Computed values

Crystal  Space group  Method  G_iso [GPa]  Orientation-averaged Young's modulus [GPa]  ν_iso  Stiffness matrix element C11 [GPa]  Stiffness matrix element C12 [GPa]  Stiffness matrix element C13 [GPa]  experiment
rutile MnF2  P42/mnm  HSEsol  31.1  84.4  0.358  112  90.2  80.4  shear modulus = 31.65 GPa (rutile, 300 K, Hill average of single-crystal constants, pulse ultrasonic), Poisson's ratio = 0.346 (rutile, 298 K, Hill average from single-crystal elastic constants, ultrasonic pulse), C11 = 101.9 GPa (295 K, average of earlier room-temperature measurements), C12 = 78 GPa (rutile, single crystal, resonance frequency), C13 = 70.9 GPa (rutile, single crystal, ultrasonic light diffraction)
LiGaO2  Pna21  optB88-vdW  47.6  122  0.277  171  69.7  52.8  -
Tl  P63/mmc  r²SCAN  5.83  16.5  0.415  36.7  30.2  26.9  shear modulus = 2.8 GPa (hexagonal), Young's modulus = 8.1 GPa (hexagonal), Poisson's ratio = 0.454 (hcp), C11 = 41.9 GPa (α-Tl, hcp), C12 = 35.4 GPa (alpha, hcp, single crystal, 295 K, adiabatic), C13 = 29 GPa (single crystal, 300 K)
lanthanum zirconium oxide pyrochlore  -  MS2  88.2  225  0.276  279  112  112  shear modulus = 94.2 GPa (pyrochlore, ceramic, 298 K, fully dense value, ultrasonic pulse-echo), Young's modulus = 236.2 GPa (polycrystal, 95.5% dense, pulse-echo), Poisson's ratio = 0.28
rutile-type nickel difluoride  -  HSEsol  48.0  128  0.337  157  120  101  shear modulus = 45.9 GPa (rutile, 300 K, Hill average from single-crystal elastic constants, ultrasonic pulse), Poisson's ratio = 0.331 (rutile, 300 K, Hill average from single-crystal elastic constants, ultrasonic pulse), C11 = 145 GPa (300 K, ultrasonic pulse superposition), C12 = 110.4 GPa (300 K, ultrasonic pulse superposition), C13 = 90.9 GPa (300 K, ultrasonic pulse superposition)
indium orthoniobate  P2/c, #13  r²SCAN+D3  69.0  184  0.333  273  155  156  -
caesium thiocyanate  Pnma, #62  DFT-LDA  5.81  15.8  0.364  23.0  10.8  21.9  -
Cs2W3O9(TeO3)  P63  BEEF-vdW  23.5  59.8  0.269  122  52.6  22.1  -
zinc telluride  -  r²SCAN  25.2  64.7  0.282  71.4  38.6  38.6  shear modulus = 23.5 GPa, Young's modulus = 61.1 GPa, Poisson's ratio = 0.31, C11 = 71.3 GPa (300 K), C12 = 40.78 GPa (cubic, single crystal, 298 K, constant E)
dinickel orthosilicate  Fd-3m, #227  r²SCAN+rVV10  108  280  0.299  384  156  156  shear modulus = 106 GPa (spinel, single crystal, 298 K), C11 = 366 GPa (single crystal, 293 K, Brillouin spectroscopy), C12 = 155 GPa (single crystal, 293 K, Brillouin spectroscopy); Ni2SiO4 (olivine, Pnma): Poisson's ratio = 0.29 (single crystal, 298 K, Hill average of single-crystal constants, Brillouin scattering)
CeB6  Pm-3m  revPBE  115  280  0.214  466  11.8  11.8  C11 = 473 GPa (single crystal, 200 K, ultrasonic), C12 = 16 GPa (experiment of Lüthi et al. 1984)
rock-salt lead sulphide  -  rVV10  30.5  77.4  0.269  133  17.1  17.1  shear modulus = 33 GPa (cubic, 293 K, polycrystal average from single-crystal data), Young's modulus = 70.4 GPa (ultrasonic pulse echo), Poisson's ratio = 0.28 (300 K, ultrasonic pulse-echo), C11 = 127 GPa (galena, single crystal, 298 K), C12 = 29.8 GPa (cubic)
fluorite-type SrCl2  Fm-3m  HSEsol  15.8  41.8  0.321  75.6  20.8  20.8  shear modulus = 14.34 GPa (fluorite, 300 K, Hill average of single-crystal constants, pulse ultrasonic elastic constants), Poisson's ratio = 0.327 (fluorite, 298 K, Hill average of single-crystal constants, Brillouin scattering elastic constants), C11 = 70.2 GPa (195 K, ultrasonic pulse echo), C12 = 16.4 GPa (195 K, ultrasonic pulse echo)
molybdenum  -  r²SCAN+rVV10  130  338  0.298  505  167  167  shear modulus = 125.6 GPa (bcc, polycrystal, 298 K), Young's modulus = 330 GPa (bcc, 293 K), Poisson's ratio = 0.3 (bcc, 298 K), C11 = 440.8 GPa (bcc, single crystal, 298 K), C12 = 172 GPa (cubic, single crystal, 298 K, adiabatic)
pyrite-type NiS2  Pa-3  PBE+U  52.8  129  0.218  141  43.4  43.4  -
perovskite KZnF3  Pm-3m  r²SCAN+rVV10  41.5  108  0.297  153  56.2  56.2  shear modulus = 39.2 GPa (perovskite, 295 K, Hill average of measured single-crystal constants, ultrasonic pulse), Poisson's ratio = 0.289 (perovskite, 295 K, Hill average of measured single-crystal constants, ultrasonic pulse), C11 = 134.5 GPa, C12 = 52.7 GPa
thulium(III) phosphate  I4₁/amd, #141  optB88-vdW  71.6  187  0.303  300  32.9  102  Young's modulus = 162 GPa (polycrystal, 98% dense), Poisson's ratio = 0.303 (polycrystal, 98% dense)
AlB2-type HfB2  P6/mmm  GGA-PBE  241  546  0.135  594  66.6  122  shear modulus = 236 GPa (hexagonal, average shear modulus), Young's modulus = 581 GPa (polycrystal, 97.2% dense, micro-indentation at 3 N), Poisson's ratio = 0.12 (AlB2 type)
spinel-type potassium cadmium cyanide  -  optB88-vdW  2.15  6.22  0.444  22.4  16.4  16.4  -
Be₄Si₂O₉H₂  Cmc2₁, #36  revPBE  71.4  164  0.147  224  21.9  28.8  -
Bi12SiO20  I23  PBE+D3  33.4  84.9  0.270  126  29.4  29.4  shear modulus = 33 GPa, Young's modulus = 84 GPa, Poisson's ratio = 0.28, C11 = 128 GPa (295 K), C12 = 29.7 GPa (cubic, single crystal, 298 K)
rhombohedral antimony tritelluride  -  r²SCAN+D4  18.7  46.1  0.229  74.8  18.6  16.3  shear modulus = 18 GPa (polycrystal, 300 K, resonant ultrasound), Young's modulus = 45 GPa (polycrystal, 300 K, resonant ultrasound)
BiPdEr  F-43m, #216  BLYP  30.8  80.6  0.310  106  52.7  52.7  Young's modulus = 110 GPa (half-Heusler, polycrystal, spark plasma sintered, PEM)
NaCl-type rubidium iodide  -  revPBE  4.10  10.3  0.260  15.3  3.1  3.1  shear modulus = 5 GPa, Young's modulus = 13.04 GPa (NaCl structure, polycrystal, 298 K, Voigt-Reuss-Hill average of single-crystal constants, from single-crystal elastic constants), Poisson's ratio = 0.303 (isotropic average of measured elastic constants), C11 = 25.57 GPa (cubic, single crystal, 300 K), C12 = 3.4 GPa